Calculated properties

compound  symmetry  case  theory  remark  result  experimental value
PtTe2 (platinum ditelluride)  P-3m1, No. 164  ε_[0001] = +2%, uniaxial  r2SCAN+D3(BJ)  -  average Poisson strain -0.282 %  -
InSc2Y3N6  Cm, No. 8  -0.75% (010) biaxial strain  DFT (PBEsol)  -  average volume per atom 12.8 A^3/atom  -
AuGaGeSe4  I-4  -  PET-OMat-S+D3(BJ) (machine-learned potential)  without LO-TO splitting  highest Γ-point phonon frequency 274 cm^-1  -
Pb3Sn2Si3  Pm, No. 6  ε_biax = -2.4% in the (001) plane, all other strains zero  DFT (PBE)  -  electronic density of states near the Fermi level (within about 0.2 eV) 0.394 states/eV per atom; average in-plane stress (σ_xx + σ_yy)/2 (tensile > 0) -2.130 GPa  -
Al2InPAs2  Imm2, No. 44  -2.4% (010) biaxial strain  DFT (PBE)  -  static dielectric constant ε_0 12.4  -
Al5Mo  P6322, No. 182  -  PET-MAD-S 1.6 (machine-learned potential)  -  elastic constant C44 89.99 GPa  -
metacinnabar (mercury sulfide)  -  -  r2SCAN meta-GGA  -  theoretical band gap 0.00 eV  HgS (F-43m): optical gap = 0.54 eV (film, absorption edge from transmission and reflection)
Fe3Pd  P-6m2  -  WC  -  net magnetic moment μ 2.14 μB per atom  -
NbScSr2O6  P4/mmm, No. 123  -  DFT (PBEsol)  -  average volume per atom 13.1 A^3/atom  -
NbBiSr2O6  Pmm2, No. 25  with the lattice vectors of Ba2BiNbO6  DFT (PBEsol)  doubtful  m_e* 2.05 m0  -
AlGaInP3  P3m1, No. 156  uniaxially strained by -2.25% along [1-100], zero transverse strain  HSE06@PBE  -  theoretical band gap 1.78 eV  -
CuCl2 (copper(II) chloride)  P-3m1, No. 164  -  PBE+D3  doubtful: it includes the strain energy of another functional's geometry  E_form -0.47 eV per atom  CuCl2 (monoclinic, C2/m): formation enthalpy = -216 kJ/mol
GeSiN2O  P21  +2.25% biaxial strain in the (100) plane, other dimensions held  GW (G₀W₀@PBE)  -  theoretical lowest direct bandgap 5.232 eV  -
Co4Mn3  R-3m, No. 166  -  PET-OMat-S (machine-learned potential)  -  E_form 0.07 eV per atom  -
GeSi7  Amm2, No. 38  +1% (100) biaxial strain  PET-MAD-S 1.6 (machine-learned potential)  -  E(ε) − E(0) 2.361 meV/atom; average in-plane stress (σ_xx + σ_yy)/2 (tensile > 0) 1.815 GPa  -
RuCePO  P4/nmm, No. 129  under 15 GPa pressure  DFT-LDA  -  average volume per atom 13.9 A^3/atom  -
Al3Cu3Co  R3m, No. 160  -  MACE-MPA-0 (machine-learned potential)  without LO-TO splitting  highest Γ-point phonon frequency 290 cm^-1  -
Ti2ZnMgO6  C2/c, No. 15  -  DFT (PBEsol)  -  lowest optical-branch frequency at the BZ center (negative for an imaginary mode) 71.81 cm^-1  -
TlPbI3  Pm-3m  -  HSEsol  -  theoretical lowest direct bandgap 1.843 eV  TlPbI3 (Cmcm): band gap = 2.25 eV (single crystal)
cubic perovskite CsCdF3  Pm-3m  -  r2SCAN meta-GGA  -  mass per unit volume 5.597 g cm⁻³; average nearest-neighbour interatomic distance 2.424 angstrom; unit-cell parameter a 4.476 angstrom; average of the 6 shortest interatomic distances from the Cd site 2.238 angstrom  density = 5.639 g/cm³ (perovskite (cubic), 298 K, X-ray), a = 4.465 Å (cubic perovskite)
PbSiGe2  P-4m2  -  DFT (PBEsol)  -  unit-cell parameter a 4.152 angstrom; c-axis lattice parameter 6.006 angstrom; mass per unit volume 6.104 g cm⁻³; average nearest-neighbour interatomic distance 2.512 angstrom; minimum first-shell distance around Ge 2.457 angstrom; distance from germanium to the furthest atom in its first coordination sphere 2.676 angstrom  -
SnGeSi2O8  Cmm2, No. 35  -  HSE06@PBE  -  theoretical lowest direct bandgap 4.469 eV  -
t-lanthanum vanadate  -  +1% (100) biaxial strain  DFT-LDA  doubtful  orientationally averaged effective hole mass (harmonic average) 1.438 m0  -
Ruddlesden-Popper Ba2PbO4  I4/mmm  at 10 GPa  DFT (PBE)  -  unit-cell parameter a 4.237 angstrom; c-axis lattice parameter 13.13 angstrom; mass per unit volume 7.693 g cm⁻³; average nearest-neighbour interatomic distance 2.238 angstrom; minimum first-shell distance around O 2.118 angstrom; distance from oxygen to the furthest atom in its first coordination sphere 2.159 angstrom  Ba2PbO4 (I4/mmm) at ambient pressure: a = 4.305, c = 13.273 Å; Ba2PbO4 (tetragonal, I4/mmm) at ambient pressure: density = 7.34 g/cm³
AlBN2  Amm2, No. 38  under 1 GPa pressure  optB88-vdW  -  orientationally averaged effective hole mass (harmonic average) 1.162 m0  -
RbSO2F (rubidium fluorosulfite)  P21/m, No. 11  ε_biax = +2% in the (001) plane, all other strains zero  mBJ  -  theoretical lowest direct bandgap 5.937 eV  -
WSnO5  Pmn21, No. 31  uniaxially strained by +2.4% along [001], zero transverse strain  DFT (PBE)  -  m_e* 0.70 m0  -
Al2Ga2InSb5  Imm2, No. 44  +1% (100) biaxial strain  PBE+D3(BJ)  -  average volume per atom 31.0 A^3/atom  -
cristobalite-like boron phosphate  -  -  AM05  -  average volume per atom 10.9 A^3/atom  volume = 10.38 Å³/atom (diffraction)
ZrHfS4  -  two-dimensional structure, uniaxial strain ε_xx = +3.6%, x ∥ shortest lattice vector  DFT (PBE)  -  E_vac − E_VBM 6.45 eV  -
Ru2SrBaO6  P4/mmm, No. 123  -  RPBE  doubtful: it includes the strain energy of another functional's geometry  E_form -1.71 eV per atom  -
AlGaBN3  P3m1, No. 156  -  PET-OMAD-S (machine-learned potential)  without LO-TO splitting  highest Γ-point phonon frequency 1090 cm^-1  -